Calculated properties

At the rVV10 level, Ge3S4Te2 [C2/m] shows a volume of 25.5 Å³/atom. According to rMS-RPBEl, Zn2Al3 intermetallic [P-3m1] (in the unit cell of Au2Al3) has a theoretical band gap of 0.00 eV. According to DFT-LDA, Cs3OsS4 [I4/mmm] has a theoretical band gap of 0.00 eV. According to r²SCAN, Al2SSe2 [I41md] (uniaxially strained by -3.6% along [110]) has a theoretical smallest direct gap of 3.137 eV. According to HSE06+D3, C14H14N4O4 [P-1] (+4.5% biaxial strain parallel to (100)) has a volume of 9.8 Å³/atom. Experimentally, unstrained C14H14N4O4 (P-1) has a volume of 9.93 Å³/atom (298 K, diffraction). At the PET-OMat-S (machine-learned potential) level, a two-dimensional (2D) nanosheet of SnGeS3 (isotropic in-plane strain of +1%) shows an energy relative to the unstrained cell of 0.678 meV/atom and a mean in-plane stress, positive in tension of 0.290 N/m. At the GGA-PBEsol level, CoPt3 intermetallic [P4/nmm] shows a density of 19.16 g/cm³, a mean distance to the nearest neighbour of 2.618 Å, a lattice constant a of 2.713 Å, a lattice constant c of 15.16 Å and a mean distance from the Co site to its 12 nearest neighbours of 2.586 Å. At the HSE level, InGaAl4Sb4P2 [Cm] shows a volume of 27.0 Å³/atom. According to r²SCAN, TbMnSb2 [P4/nmm] (+2.4% biaxial strain in the (001) plane, other dimensions held) has a density of states within about 0.2 eV of the Fermi level of 1.019 states/eV per atom, a spin polarisation near the Fermi level of -45.19 %, a largest spin moment on one atom of 5.923 μB and a mean in-plane stress, positive in tension of 3.141 GPa. At the MACE-MPA-0 (machine-learned potential) level, the lead tin selenide Pb7SnSe8 [Fm-3m] shows a shear modulus (Hill average) of 21.62 GPa, a Young's modulus (Hill average) of 55.74 GPa, an elastic constant C11 of 98.52 GPa, an elastic constant C12 of 16.70 GPa, an elastic constant C44 of 13.70 GPa and a Poisson's ratio (Hill average) of 0.289. According to HSEsol, LaTaN2O [Fmmm] (Fmmm input geometry) has a theoretical smallest direct gap of 1.589 eV and a median energy of the optical transitions of 5.334 eV. Measurements on LaTaN2O (alloy, Imma) find a band gap of 2.0 eV (optical measurement). According to WC, VRh intermetallic [Cmmm] (uniaxially strained by -2.25% along [010]) has a density of states within about 0.2 eV of the Fermi level of 0.829 states/eV per atom and a mean Fermi velocity of 2.653 10⁵ m/s. According to GGA-PBEsol, the calcium lanthanum selenide Ca3LaSe4 [Cmmm] has a volume of 25.8 Å³/atom. According to GGA-PBEsol, HgGeTe [C2/m] (pressurized to 1.5 GPa) (remark: doubtful) has a lattice constant a of 18.88 Å, a lattice constant b of 3.970 Å, a lattice constant c of 4.357 Å, a shortest distance from Hg to its first shell of neighbours of 2.865 Å, a longest distance from Hg to its first shell of neighbours of 3.329 Å and a change in volume of -5.021 %. According to vdW-DF2, ScBi3Sb2Se9 [P3m1] has a mean electron mass of 0.20 m_e. At the r2SCAN-L level, the zirconium hafnium germanide Zr2Hf2Ge3 [C2/m] (in the unit cell of Zr2Ti2Ge3) shows a density of states within about 0.2 eV of the Fermi level of 0.491 states/eV per atom. At the GGA-PBEsol level, Pt2AuAl intermetallic [P4/mmm] (remark: doubtful) shows a mean Fermi velocity of 10.06 10⁵ m/s. According to GGA-PBEsol, La2Ir2Ag intermetallic [Cmmm] has an energy of formation of -0.46 eV/atom. According to r2SCAN+SOC, the barium zirconium nitride BaZrN2 [R-3m] has a volume of 15.9 Å³/atom. At the r²SCAN level, Sr2Ga2Se5 [Ima2] shows an energy of formation of -1.32 eV/atom. According to HSE, MgCeNi2P2 [P-3m1] has an energy of formation of -1.05 eV/atom. According to PET-OMat-S (machine-learned potential), TaNb4Ru5 intermetallic [P2/m] has a bulk modulus of 229 GPa. According to OFR2, InGaAsSb [P4/mmm] has a volume of 23.1 Å³/atom. At the r²SCAN level, Sr2Ca2AsBiO [I4mm] (-3% biaxial strain in the (110) plane) (remark: doubtful) shows an extinction coefficient at 589 nm of 0.230.